DFT results

r²SCAN gives Mn4AlSnC2 (P-6m2, hexagonal) (remark: not the ground state; doubtful) a V/N of 12.4 Å3/atom.

PET-OMAD-S (machine-learned potential) predicts that Cd4ZnTe5 (I-4, tetragonal) has a V/N of 32.9 Å3/atom.

r²SCAN predicts that Sc2InAl2N5 (Imm2, orthorhombic) has a V/N of 10.4 Å3/atom.

GGA-PBEsol gives V2Fe3Si (P63/mmc) a V/N of 11.5 Å3/atom.

MACE-MPA-0 (machine-learned potential) predicts that niobium monoxide (Pm-3m, cubic) has a V/N of 12.8 Å3/atom. Experimentally, it has a volume of 12.44 Å³/atom (diffraction).

PET-MAD-S 1.6+D3(BJ) (machine-learned potential) predicts that vacancy-ordered double perovskite cesium hexabromostannate has a V/N of 35.0 Å3/atom.

r2SCAN+D3(BJ)-ATM gives Hf4AuSiC2 (Amm2, orthorhombic) a V/N of 15.8 Å3/atom.

r2SCAN+D3(BJ) gives HfTi3Se8 (P-3m1, trigonal) a V/N of 22.6 Å3/atom.

LDA gives TaNbCl6Br2 (C2, monoclinic) a V/N of 22.4 Å3/atom.

r²SCAN predicts that ZrCr5MoP4 (Amm2, orthorhombic) (remark: doubtful: it relaxed to a cell whose proportions differ from the given one's by over 8%) has a V/N of 13.5 Å3/atom.

GGA-PBEsol gives Co2AlSi (P4/mmm, tetragonal) a V/N of 10.9 Å3/atom.

LAK gives Ti2VIr (Fm-3m, cubic) (remark: doubtful) a V/N of 15.5 Å3/atom.

SevenNet-0 (machine-learned potential) gives Zr4C3O (Cmmm, orthorhombic) a V/N of 13.0 Å3/atom.

MACE-MPA-0 (machine-learned potential) predicts that YSc2S3 (P-3m1, trigonal) has a V/N of 18.8 Å3/atom.

r²SCAN gives MnPtCo2Ni4B8 (Cm) a V/N of 8.2 Å3/atom.

rev-vdW-DF2 predicts that red lead (P2_1/c, monoclinic) has a V/N of 18.9 Å3/atom. When Pb3O4 (Pbam) is measured, the volume is 18.21 Å³/atom (240 K, diffraction).

vdW-DF2 gives RuSn8 (P-62m, hexagonal) a V/N of 30.2 Å3/atom.

PET-OMat-S (machine-learned potential) predicts that SrCa2N2 (P-3m1) has a V/N of 19.0 Å3/atom.

SG4 gives HfTa4N4 (I4/m, tetragonal) a V/N of 11.5 Å3/atom.

r²SCAN predicts that Pd3Zn2Al2 (R-3m, rhombohedral) has a V/N of 15.2 Å3/atom.

r²SCAN gives rock-salt neptunium monosulfide a V/N of 22.0 Å3/atom.

HSE06 gives Y2Ag2Mg3 (C2/m, monoclinic) a V/N of 23.5 Å3/atom.

r²SCAN gives Pd10ZnCd (P4/mmm, tetragonal) a V/N of 15.2 Å3/atom.

HSE06 predicts that KTlCl4 (I4_1/a, tetragonal) has a V/N of 32.2 Å3/atom. Experimentally, KTlCl4 (I41/a) has a volume of 30.33 Å³/atom (diffraction).

PET-OMat-S+D3(BJ) (machine-learned potential) predicts that Ga5PSb4 (Imm2, orthorhombic) has a V/N of 26.9 Å3/atom.

SevenNet-l3i5 (machine-learned potential) predicts that YScPd4Cu2 (Cmmm) has a V/N of 16.6 Å3/atom.

r²SCAN predicts that Sc4PAsBiSb (Imma) has a V/N of 22.9 Å3/atom.

GGA-PBEsol predicts that Ti5MnPt6 (Immm) has a V/N of 14.7 Å3/atom.

PET-OMat-S+D3(BJ) (machine-learned potential) gives BiSBr (P21/m) a V/N of 29.9 Å3/atom. Measurements on BiSBr (Pnma) find a volume of 26.00 Å³/atom (diffraction).

EAM (force field) gives Ta3Cu2 (Fmmm, orthorhombic) a V/N of 15.8 Å3/atom.

PET-OMAD-S (machine-learned potential) gives NaLiInGaS4 (C2) a V/N of 23.2 Å3/atom.

r²SCAN gives Ti2MnPd3Cd2 (Fmmm, orthorhombic) (remark: doubtful) a V/N of 16.5 Å3/atom.